First-principles data

Task: estimate the rVV10 result for orthorhombic Sn2AsBr in Amm2, No. 38 (at 1.5 GPa).
Answer: first-shell Sn bond distance (max.) 3.126 angstrom and (V − V_0)/V_0 -4.463 %

Task: estimate the MACE-MPA-0 (machine-learned potential) result for tetragonal Cr2Fe2C in P4/mmm, No. 123.
Answer: elastic modulus C44 94.88 GPa, Poisson's ratio ν_H in the Hill approximation 0.261, polycrystalline longitudinal sound velocity 6.821 km s⁻¹, aggregate shear-wave velocity V_S 3.880 km s⁻¹ and θ_D^el 583.8 K

Q: What does DFT-PBEsol give for hexagonal NaCuAs in P63/mmc, No. 194?
A: The density of states N(E) averaged over approximately E_F ± 0.2 eV is 0.637 states/eV per atom.

Q: What does DFT-PBEsol give for orthorhombic Ag6SnSb in Pmm2, No. 25?
A: The density of states N(E) averaged over approximately E_F ± 0.2 eV is 0.235 states/eV per atom.

Q: What does rev-vdW-DF2 give for trigonal CdHgTe2 in P3m1, No. 156?
A: The mean atomic volume is 36 Å³ per atom.

Task: estimate the DFT-PBEsol result for Ba3PbTa2O9 in P63/mmc (remark: doubtful).
Answer: average electron effective mass 1.22 m0

Q: What does DFT-PBEsol give for orthorhombic BeZn2S2Se in Imm2, No. 44?
A: The mean atomic volume is 18 Å³ per atom.

Task: estimate the DFT (LDA) result for rhombohedral CoAl (cobalt aluminide) in R-3m, No. 166 (no spin) (remark: doubtful: it includes the strain energy of another functional's geometry).
Answer: ΔE vs. the FM-initialized calculation -10.62 meV per Co atom

Q: What does DFT (r2SCAN) give for tetragonal Sr2HfSnO6 in I4/m, No. 87?
A: The unit-cell edge length a is 5.717 angstrom, the unit-cell parameter c is 8.229 angstrom, the crystallographic density D_x is 7.018 g/cm3 and the average distance from each atom to its closest neighbor is 2.171 angstrom.

Task: estimate the SevenNet-0 (machine-learned potential) result for monoclinic FePtNi2 in P2/m, No. 10.
Answer: modulus of rigidity (Hill average) 56.50 GPa, Young's modulus (Voigt–Reuss–Hill average) 152.9 GPa, Poisson's ratio ν_H in the Hill approximation 0.353, polycrystalline longitudinal sound velocity 4.495 km s⁻¹, aggregate shear-wave velocity V_S 2.143 km s⁻¹ and θ_D^el 309.8 K

Q: What does SevenNet-l3i5 (machine-learned potential) give for orthorhombic HfZrRu2O8 in C222, No. 21 (remark: not the ground state; without LO-TO splitting)?
A: The highest phonon wavenumber at q = 0 (without LO–TO splitting) is 805 cm⁻¹.

Q: What does DFT (r2SCAN) give for rhombohedral WTiCGe in R3m, No. 160?
A: The mean atomic volume is 13 Å³ per atom.

Q: What does DFT (r2SCAN) give for monoclinic MgZn3O4 in Cc, No. 9?
A: The calculated minimum direct band gap is 1.836 eV.
When MgZn3O4 (alloy, P63mc) is measured, the band gap is 3.83 eV (film, optical absorption).

Q: What does PET-OMat-S (machine-learned potential) give for rhombohedral CsCd4P3 in R-3m, No. 166 (remark: without LO-TO splitting)?
A: The highest phonon wavenumber at q = 0 (without LO–TO splitting) is 260 cm⁻¹.

Q: What does MACE-MPA-0 (machine-learned potential) give for rhombohedral Ge5SiN8 in R-3m, No. 166 (+1% biaxial strain in the (10-10) plane)?
A: The E(ε) − E(0) is 2.943 meV per atom and the mean in-plane stress σ_∥ (positive = tensile) is 4.667 GPa.

Task: estimate the DFT (LDA) result for trigonal HfTe2 (hafnium ditelluride) in P-3m1, No. 164.
Answer: density of states N(E) averaged over approximately E_F ± 0.2 eV 0.305 states/eV per atom and ⟨v_F⟩ 5.167 10⁵ m/s